Formula, Space group, System, Theory, Remark, Result, experimental value
LiBiCl2Br2, Cmmm, -, r²SCAN+rVV10, -, directionally averaged hole effective mass (harmonic mean) 0.730 m_e, -
ordered GaP0.25As0.5Sb0.25, "P-42m, no. 111", -, r2SCAN meta-GGA, -, electron effective mass 0.06 m_e, -
(11-20)-oriented In2NSb surface, "R3m, no. 160", t_film = 7.8 Å, GGA-PBEsol, -, surface energy 0.24 J/m2, -
In2AsSb, R3m, "neutral In vacancy (next to 3 As and 1 Sb), 32-atom cell, from the pure elements", GGA-PBEsol, -, ΔE_f 2.66 eV, -
(100)-oriented ordered AlAs0.4Sb0.6 surface, "I-4m2, no. 119", t_film = 6.3 Å, LAK, doubtful: the gap is so narrow that the bands may be crossed or inverted, calculated minimum direct band gap 0.607 eV, -
Li2SbNbO6, "R3, no. 146", -, PBE0, -, calculated bandgap 4.93 eV, -
ordered Ge0.5Si0.5O2, "P2_1/c, no. 14", -, GGA-PBEsol, -, lattice parameter a 5.133 Å; b 4.333 Å; lattice constant c 5.135 Å; crystallographic density D_x 5.242 g/cm3; mean NN distance 1.794 Å; conventional-cell β 114.0 deg, -
copper antimony disulfide (CuSbS2), "Pnma, no. 62", "(100) slab, t_film = 9.0 Å", GGA-PBEsol, -, surface energy 0.45 J/m2, -
ordered Ge0.25Si0.75, "Pmm2, no. 25", "neutral Si vacancy defect (site 3 of 3), Si-rich limit, 32-atom supercell under +1% (100) biaxial strain ({110} of the parent cubic lattice)", PET-OMAD-S (machine-learned potential), -, ΔE_f 3.08 eV, -
Cu3Au-type HfRh3, -, "Zr atom occupying a Hf lattice site, 1 out of 8", r2SCAN meta-GGA, -, "near-Fermi-level density of states (DOS, window half-width ≈ 0.4 eV) 0.800 states/eV per atom", -
(10-10)-oriented wurtzite zinc selenide surface, "P6_3mc, no. 186", t_film = 13.8 Å, DFT-LDA, -, CBM depth below vacuum 4.17 eV, ZnSe (F-43m): electron affinity 4.09 eV (approximate value)
Ni3Cu3Sb2, "P-4m2, no. 115", "Si atom occupying a Sb lattice site (next to 4 Cu and 8 Ni), dopant: Si, 12.5%", r²SCAN+SOC, -, "near-Fermi-level density of states (DOS, window half-width ≈ 0.4 eV) 0.492 states/eV per atom", -
indium monotelluride (InTe), -, free-standing 2D crystal, DFT-LDA, -, CBM depth below vacuum 3.75 eV, -
ZrSn2GeSi2N8, "Pm, no. 6", -, AM05, doubtful: it includes the strain energy of another functional's geometry, E_form -0.43 eV/atom, -
TaReSi4, "C2/m, no. 12", -, PET-OMAD-S (machine-learned potential), -, average volume per atom 13.6 A^3/atom, -
palladium (Pd), -, -, GGA-PBE, -, G_H 42.19 GPa; Hill-averaged Young's modulus 116.8 GPa; elastic constant C11 199.8 GPa; elastic constant C12 153.7 GPa; elastic constant C44 63.18 GPa; Poisson's ratio (Voigt–Reuss–Hill average) 0.385, "shear modulus 43 GPa (polycrystal, coarse-grained, fully dense), Young's modulus 115 GPa, C11 227.1 GPa (fcc, 298 K), C12 176 GPa (single crystal, 300 K), C44 71.7 GPa (fcc, 298 K), Poisson's ratio 0.39 (fcc)"